Calculated properties

alpha-As2Te3
functional: rev-vdW-DF2
volume: 28.7 Å³ per atom
measured: volume = 28.47 Å³/atom (diffraction)

PbCs2ClI2Br3 (Fmm2)
functional: PET-OMat-S (machine-learned potential)
volume: 42.6 Å³ per atom

ZnZrCd (P4/nmm)
functional: HSEsol
volume: 19.0 Å³ per atom

In5AlP4As2 (P3m1), +0.8% biaxial strain in the (0001) plane
functional: r2SCAN meta-GGA
volume: 26.0 Å³ per atom

ordered Sc0.5In0.25Al0.25N (Cm)
functional: PET-OMat-S (machine-learned potential)
volume: 11.2 Å³ per atom

NaBaAgSnS4 (I-4), at 2 GPa
functional: GGA-PBEsol
volume: 23.8 Å³ per atom

AlIn2As2Sb (I-4m2), at 4.5 GPa
functional: r²SCAN+D3(BJ)
volume: 26.3 Å³ per atom

TiSc2Mg (P4/mmm)
functional: vdW-DF3-opt2
volume: 21.4 Å³ per atom

NiIrSb (P4/nmm)
functional: AM05
volume: 15.2 Å³ per atom

AuNaSe (F-43m)
functional: PET-OMAD-S+D3(BJ) (machine-learned potential)
volume: 20.4 Å³ per atom

h-BN, +0.75% uniaxial strain along [1-100]
functional: r²SCAN+rVV10
volume: 8.9 Å³ per atom
measured: unstrained BN (P63/mmc): volume = 9.04 Å³/atom (diffraction)

LuK2RbBr6 (R3)
functional: vdW-DF2
volume: 40.5 Å³ per atom

BeCd2S2Te (P3m1)
functional: r²SCAN+D3(BJ)
volume: 24.2 Å³ per atom

Al7AuCa2 (P-4m2)
functional: OFR2
volume: 20.2 Å³ per atom

Y2S2Te (P-3m1)
functional: GGA-PBEsol
volume: 25.6 Å³ per atom

AgNiTe (F-43m)
functional: PET-OMat-S (machine-learned potential)
volume: 19.4 Å³ per atom

Ti3S2O4 (C2/m)
functional: HSE06+D3(BJ)
volume: 14.4 Å³ per atom

CuFeN (P4/nmm), at 12 GPa
functional: HSE06 hybrid DFT
volume: 10.1 Å³ per atom

CaScLi2Ga2 (P-3m1), +3% biaxial strain in the (0001) plane
functional: HSE06 hybrid DFT
volume: 22.1 Å³ per atom

ordered Mg0.5Zn0.5Se (I-42d)
functional: PBEsol+D3
volume: 23.7 Å³ per atom

L12 AlCu3
functional: PET-OMAD-S (machine-learned potential)
volume: 12.0 Å³ per atom

V5TiSb2 (P-4m2)
functional: HSE06 hybrid DFT
volume: 15.0 Å³ per atom

AlMo2W (P4_2/mmc)
functional: PET-OMAD-S (machine-learned potential)
volume: 15.0 Å³ per atom

Mo5V3 (P4/mmm)
functional: r²SCAN+rVV10+SOC
volume: 14.5 Å³ per atom

TiHfN2O (I4mm)
functional: GGA-PBEsol
volume: 15.5 Å³ per atom

ordered Pt3Si0.5Ge1.5 (C2/m)
functional: PET-OMat-S (machine-learned potential)
volume: 16.2 Å³ per atom

Cd3Hg2Se5 (I-4m2), -1% uniaxial strain along [100]
functional: DFT-LDA
volume: 27.7 Å³ per atom

Sn3CGe2 (I-4m2)
functional: HSE12s
volume: 23.8 Å³ per atom

SnPt5 (P-1)
functional: PET-OMat-S (machine-learned potential)
volume: 16.4 Å³ per atom

Al5N2PAs2 (R3m)
functional: HSE06 hybrid DFT
volume: 16.9 Å³ per atom

ordered AlP0.25As0.25Sb0.5 (Amm2)
functional: r2SCAN meta-GGA
volume: 25.4 Å³ per atom

SiO2 (Ibam), at 6 GPa
functional: optB86b-vdW
volume: 10.8 Å³ per atom
measured: SiO2 (P3221) at ambient pressure: volume = 13.03 Å³/atom (diffraction)